With DFT-r2SCAN, we obtain for Al$_2$In$_4$PSb$_5$ (P3m1, trigonal) a cell volume per atom of 32 Å³/atom.
With DFT-PBE, we obtain for rutile HfO$_2$ a cell volume per atom of 13 Å³/atom. As measured, HfO2 (P21/c) has a volume of 11.53 Å³/atom (diffraction).
With PET-OMat-S (machine-learned potential), we obtain for NbWC$_2$ (P4/mmm, tetragonal) (fixed TaNbC$_2$ cell) a Voigt–Reuss–Hill shear modulus of 147.6 GPa, an E$_{VRH}$ of 373.9 GPa, an elastic stiffness coefficient c$_{11}$ of 458.7 GPa, an elastic stiffness coefficient c$_{12}$ of 215.3 GPa, an elastic stiffness coefficient c$_{13}$ of 133.3 GPa and an elastic stiffness coefficient c$_{33}$ of 523.7 GPa.
With DFT-PBEsol, we obtain for V$_2$O$_5$ (I4/mmm, tetragonal) (at 4 GPa) a unit-cell edge length a of 4.915 Å, a lattice constant c of 8.575 Å, a calculated density of 2.916 g/cc, an average nearest-neighbor distance of 1.761 Å, a minimum first-shell coordination distance d$_{min}$ of V of 1.727 Å and a largest V–ligand distance in the first coordination shell of 1.787 Å. Measurements on V2O5 (Pmmn) at ambient pressure find a density of 3.36 g/cm³ (293 K).
Calculations on a sheet of Sb with PBE+D3(BJ) (remark: doubtful) yield a work function φ of 3.7 eV.
With DFT-r2SCAN, we obtain for HfCrN$_2$ (P4/mmm, tetragonal) a cell volume per atom of 11 Å³/atom.
With DFT-PBEsol, we obtain for BaZrGa2Pb2 (Amm2) (on the lattice of CaZrGa2Pb2) a N(E) within ~0.2 eV of E$_F$ of 0.539 states/eV per atom.
With PET-MAD-S 1.6 (machine-learned potential), we obtain for HfZr2TiN4 (C2/m) (+1% uniaxial strain along [001]) a cell volume per atom of 11 Å³/atom.
Calculations on YIn2AlO6 (R3) with DFT-PBEsol yield a cell volume per atom of 12 Å³/atom.
Calculations on ReMo$_3$S$_8$ (P$\bar{6}$m2, hexagonal) (at 1 GPa) with GFN1-xTB (tight binding) (remark: doubtful: it relaxed to a cell whose proportions differ from the given one's by over 8%) yield a cell volume per atom of 17 Å³/atom.
With PET-OMat-S (machine-learned potential), we obtain for Pd$_5$CoFe$_2$ (P4/mmm, tetragonal) (remark: without LO-TO splitting) a highest optical phonon frequency at Γ of 221 cm^-1.
With PBE+U, we obtain for Ba4Co2Sb2O9 (Fmmm) a cell volume per atom of 18 Å³/atom.